| compound | space group | case | functional | remark | result | expt. |
|---|---|---|---|---|---|---|
| ordered Si₀.₅Ge₀.₅O₂ | P2₁, no. 4 | (1 0 0)-oriented surface, 8.8 Å thick | GGA-PBE | - | electron affinity 5.75 eV | - |
| ordered In₀.₂₅Ga₀.₂₅Al₀.₅N | Pm, no. 6 | neutral Va(Al) (site 1 of 2), vs. pure elements, 32 atoms/cell | GGA-PBEsol | - | formation enthalpy 9.03 eV | - |
| Mg₅CdO₆ | C2/m, no. 12 | (1 0 0)-oriented surface, 13.9 Å thick | PBE+D3 | doubtful: it includes the strain energy of another functional's geometry | surface energy 2.73 J m⁻² | - |
| La₃Y | P6₃/mmc, no. 194 | Sr(Y), 1-in-6 replacement | WC | - | average DOS within approximately ±0.4 eV of the Fermi level 1.730 states/eV per atom | - |
| In₂Si₂O₇ | C2/m, no. 12 | - | SevenNet-0 (machine-learned potential) | - | volume 12.4 Å³/atom | volume 11.89 Å³/atom (300 K, diffraction) |
| Ni3Sn2Sb2 | C2/m | (001) surface, 15.6 Å film | GGA-PBE | - | workfunction 4.40 eV | - |
| ordered PbTe₀.₇₅Se₀.₂₅ | Pm3̄m, no. 221 | - | DFT-LDA | - | formation energy referenced to the Fm3̄m phases of PbSe and PbTe 24.87 meV atom⁻¹ | - |
| ZrTi2SnTe8 | P2/m | sheet, 3 layers | r²SCAN | - | average DOS within approximately ±0.2 eV of the Fermi level 0.379 states/eV per atom | - |